DFT results

crystal  space group  system  functional  remark  theoretical band gap [eV]  experiment
orthorhombic Si2Se  Cmcm  two-dimensional structure, 2 layers  HSEsol  -  0.54  -
tetragonal SrMg2Ag4(1 0 0) slab  I4/mmm  10.7 Å film  HISS  -  0.00  -
tetragonal YFeB  P4/nmm  -  mBEEF  -  0.00  -
CdZn4S3Te2  Imm2  (010) surface, 6.1 Å film  r2SCAN+D3(BJ)  -  1.24  -
monoclinic Si2GeSn(1 0 0) slab  P2/m  20.0 Å film, hydrogen-capped  HSE06  -  0.61  -
tetragonal Sc5PSe4(1 0 0) slab  I4/m  12.8 Å film  HSE06  -  0.00  -
MnSe  P63/mmc  (11-20) surface, 9.4 Å film  r2SCAN  not the ground state  0.00  bulk MnSe (NaCl type, Fm-3m): band gap 2.5 eV
tetragonal Cs2IrClBr5  I4mm  -  HSE06  doubtful  0.91  -
YInAl2  P4/mmm  -  HSEsol  -  0.00  -
Ba2AuCu  -  (11-20)-oriented film, about 9 Å thick, with Hg for the outermost Au  vdW-DF-cx  -  0.00  -
trigonal cesium chlorostannate (Cs2SnCl6)  P-3m1  (10-10) surface, 6.2 Å film  HSE06  -  4.35  bulk Cs2SnCl6 (cubic vacancy-ordered perovskite, Fm-3m): optical gap 4.4 eV (powder, optical absorption)
Ba3AuAg3  -  (100)-oriented film, about 11 Å thick (on the ordered crystal's own axes), with Cu for the outermost Ag  HISS+SOC  -  0.00  -
monoclinic Sn2GeSi  P21/m  -  HSE12s  -  0.55  -
trigonal TlCdCrCl6(11-20) slab  P312  13.0 Å film  r2SCAN+rVV10  -  1.73  -
Mg3ZnAl3Ge2  P-62m  (10-10) surface, 17.5 Å film  HSE06  -  0.00  -
monoclinic Sr3CoC3P2N  Pm  -  evGW0@PBEsol  -  1.25  -